| Compound | Space group | System | Theory | Result | experiment |
|---|---|---|---|---|---|
| Ca3In | Fm-3m | -1% biaxial strain in the (001) plane | MACE-MPA-0 (machine-learned potential) | average volume per atom 31.7 Å³ per atom | - |
| BaSb2O6 | P-31m | - | r2SCAN | average volume per atom 15.8 Å³ per atom | volume = 15.59 Å³/atom (294 K, diffraction) |
| hcp Sc | - | at 6 GPa | PBEsol | electronic DOS in a window of about ±0.2 eV centered on the Fermi energy 1.739 states/eV per atom; Fermi-surface average of v<sub>F</sub> 2.742 10⁵ m/s | - |
| WReO6 | P4/mmm | at 9 GPa | PBEsol | Fermi-level density of states 0.159 states/eV per atom | - |
| γ-CuBr | F-43m | -1% axial strain in the [111] direction | optB86b-vdW | lowest optical-branch frequency at the BZ center (negative for an imaginary mode) 132.2 cm⁻¹ | - |
| GaBAl<sub>2</sub>N<sub>4</sub> | P3m1 | - | SevenNet-0 (machine-learned potential) | enthalpy of formation -0.92 eV per atom | - |
| Al<sub>2</sub>RhLi | Fm-3m | - | r2SCAN | lowest optical-branch frequency at the BZ center (negative for an imaginary mode) 211.8 cm⁻¹ | - |
| ordered Ga<sub>0.5</sub>Al<sub>0.5</sub>Sb | P3m1 | - | PBE | average volume per atom 30.4 Å³ per atom | - |